DFT results

Within PBE+D3, hexagonal Eu9MgB20O41S2 in P63/m is found to have a lattice constant a of 8.287 Å and a cell length c of 25.081 Å.
Within B3LYP, antifluorite dipotassium monosulfide is found to have a theoretical minimum vertical gap between the valence and conduction bands of 3.72 eV.
Within optB86b-vdW, orthorhombic ScSI in Pmmn is found to have an E_form of -1.7 eV atom⁻¹.
In the lab, LaTe (Fm-3m) shows a formation enthalpy of -1.447 eV/atom (298 K, Knudsen effusion mass spectrometry). Within optB86b-vdW, rock-salt LaTe in Fm-3m is found to have an E_form of -1.6 eV atom⁻¹.
Within r²SCAN+U, huntite-type gadolinium ferroborate (remark: in its own antiferromagnetic order) is found to have a total magnetic moment per atom of 0.0 Bohr magnetons per atom.
Within BEEF-vdW, tetragonal SrAuSi3 (strontium gold silicide) in I4mm is found to have an E_form of -0.3 eV atom⁻¹.
rhombohedral Ce15B8N25 in R-3c was studied in r²SCAN+D3, where its E_form equals -1.6 eV atom⁻¹.
Experimentally, Nd2Te3 (Pnma) has a volume of 31.72 Å³/atom (153 K, diffraction). orthorhombic dineodymium tritelluride (Nd2Te3) in Pnma was studied in HSE06, where its cell volume per atom equals 33 A^3/atom.